First-principles data

[PBE] face-centered cubic lead: isotropic shear modulus = 11.1 GPa, aggregate Young's modulus = 30.4 GPa, Poisson's ratio of a randomly oriented polycrystal = 0.373, elastic constant C11 = 47.7 GPa, elastic constant C12 = 35.9 GPa, elastic constant C13 = 35.9 GPa; vs lab value: shear modulus = 5.5 GPa (fcc), Young's modulus = 16 GPa (fcc, 298 K), Poisson's ratio = 0.44 (fcc), C11 = 49.66 GPa (fcc, single crystal, 296 K), C12 = 42.3 GPa (single crystal, 298 K, adiabatic)
[r2SCAN+D3] monoclinic K3Ta2AsSe11 [Cc]: mean atomic volume = 27.6 Å³ per atom; vs lab value: volume = 27.78 Å³/atom (diffraction)
[PBE] NaCl-type thulium monotelluride, explicit 4f valence electrons: net spin moment = 0.56 Bohr magnetons per atom
[r2SCAN+D3] EuWO4 [I41/a] (remark: D3 may have made this false): mean atomic volume = 13.9 Å³ per atom
[HSEsol] L12 Zr3Al: elastic constant C33 = 169 GPa, elastic constant C44 = 83.9 GPa, elastic constant C66 = 83.9 GPa
[RPBE] berthierite (FeSb2S4) [Pnma] (remark: in its own antiferromagnetic order): net spin moment = 0.00 Bohr magnetons per atom
[AM05] triclinic NbBr5 (niobium pentabromide) [P-1] (remark: it relaxed far from the starting structure): mean atomic volume = 115.2 Å³ per atom; vs lab value: volume = 30.28 Å³/atom (215 K, diffraction)
[RPBE] tetragonal CuInTe2 (copper indium telluride) [I-42d]: lattice parameter a = 6.378 Å, lattice constant c = 12.811 Å; vs lab value: a = 6.179, c = 12.365 Å (chalcopyrite, 298 K)
[RPBE] rhombohedral K2Ca(CO3)2 [R-3m]: elastic constant C33 = 28.8 GPa, elastic constant C44 = 8.9 GPa, elastic constant C66 = 32.2 GPa
[HSE06] C40 niobium disilicide [P6222]: lattice parameter a = 4.778 Å, lattice constant c = 6.566 Å; vs lab value: a = 4.785, c = 6.576 Å (CrSi2 type (C40), X-ray diffraction)
[B3LYP] spinel tricobalt tetrasulfide (remark: in its own antiferromagnetic order): net spin moment = 0.00 Bohr magnetons per atom
[rev-vdW-DF2] rocksalt europium selenide: mean atomic volume = 27.6 Å³ per atom; vs lab value: volume = 29.66 Å³/atom (diffraction)